[DFT (r2SCAN)] B19 VPt: lattice constant a = 4.376 Å, lattice constant b = 2.681 Å, lattice constant c = 4.777 Å, density = 14.57 g/cm³, mean distance to the nearest neighbour = 2.664 Å, mean distance from V to its 12 nearest neighbours = 2.702 Å; vs lab value: a = 4.413, b = 2.693, c = 4.767 Å (X-ray powder diffraction, on the paper's own axes)
[OFR2] BaBi4O6Br2 (space group I4/mmm), point defect Cl_O (next to 2 Bi), 1 in 12 (remark: doubtful): density of states within about 0.4 eV of the Fermi level = 0.088 states/eV per atom
[DFT (r2SCAN)] Co3Si2 (space group P-6m2), point defect V_Si[0] (8-fold site), 30-atom cell: density of states within about 0.4 eV of the Fermi level = 0.681 states/eV per atom, spin polarisation near the Fermi level = -38.51 %, net spin moment of the cell = 18.65 μB, largest spin moment on one atom = 1.649 μB
[DFT (LDA)] mercury(II) cyanamide (space group P21/c), point defect Au_Hg, 1 in 8 (remark: doubtful): net spin moment of the cell = 0.331 μB, largest spin moment on one atom = 0.074 μB
[r2SCAN+D3(BJ)-ATM] BaMgGe (space group P213): formation energy = -0.57 eV per atom
[DFT (PBEsol)] Y2Rh3PdGa4 (space group C222): lattice constant a = 5.822 Å, lattice constant b = 5.846 Å, lattice constant c = 10.28 Å
[hybrid DFT (HSE06)] Pd3Se4 (space group C2/m): bulk modulus = 75 GPa
[DFT (r2SCAN)] BaMgGa (space group P4/nmm), Ag substituting for Mg, 1 in 8: lattice constant a = 4.750 Å, lattice constant c = 8.049 Å, mean distance from the doped site to its 4 nearest neighbours = 2.804 Å, change in volume per atom = -0.872 %
[DFT (LDA)] RbScS2, (11-20) slab, about 10 Å thick, with K for the outermost Rb: ionization energy = 4.60 eV
[DFT (r2SCAN)] Th2Pd2In(100) (space group P4/mbm), 11.7 Å film: work function = 3.11 eV
[DFT (LDA)] V6FeIr (space group Pm-3), Co substituting for Fe, 1 in 4 (remark: doubtful: it includes the strain energy of another functional's geometry): substitution energy = 0.06 eV
[PET-MAD-S 1.6 (machine-learned potential)] Sr2ZnNAs (space group P21/m) (remark: without LO-TO splitting): highest zone-center phonon = 605 cm⁻¹
[DFT (r2SCAN)] ZrTaO4 (space group P21/c): volume = 12.3 Å³ per atom
[DFT (r2SCAN)] aluminum phosphide(001) (space group P42/mnm), 15.6 Å film: electron affinity = 3.68 eV
[DFT (LDA)] RbKAuSb (space group Ama2), point defect V_K[0], 32-atom cell, from the pure elements (remark: doubtful: it includes the strain energy of another functional's geometry): formation energy = 1.53 eV
[optB86b-vdW] Y2CI2 (space group P-3m1), two-dimensional crystal, 2 layers: electron effective mass = 0.31 electron masses
[r2SCAN+SOC] Na4GaI5(110) (space group C2/m), 8.6 Å film: electron affinity = 2.14 eV
[hybrid DFT (HSE06)] ScCuSe2, (110) slab, about 11 Å thick (on the ordered crystal's own axes), with Te for the outermost Se: calculated band gap = 1.51 eV
[DFT (r2SCAN)] HfCoSi3 (space group Cmmm): lattice constant a = 3.819 Å, lattice constant b = 20.37 Å, lattice constant c = 3.753 Å, density = 7.319 g/cm³, mean distance to the nearest neighbour = 2.299 Å, shortest distance between two atoms = 2.129 Å
[PBEsol+D3(BJ)] Mg2CdZn3Te6 (space group P1), point defect V_Zn[0] (site 2 of 3), 24-atom cell (remark: doubtful: the moment doesn't fit the electron count, so bands are partly filled on this k-mesh): net spin moment of the cell = 1.217 μB, largest spin moment on one atom = 0.131 μB
[hybrid DFT (HSE06)] ordered Cd0.25Zn0.75Se (space group Amm2), point defect Sb_Se (next to 2 Cd and 2 Zn), 1 in 16 (remark: doubtful: it includes the strain energy of another functional's geometry): substitution energy = 2.75 eV
[HISS] Sc4FeRh3 (space group I4/mmm): density of states within about 0.4 eV of the Fermi level = 0.295 states/eV per atom
[DFT (PBEsol)] ScHf2Zr4 (space group R-3m): calculated band gap = 0.00 eV
[LDA (VWN)] Nb2CrRu(110) (space group P4/mmm), 8.7 Å film: density of states within about 0.2 eV of the Fermi level = 1.192 states/eV per atom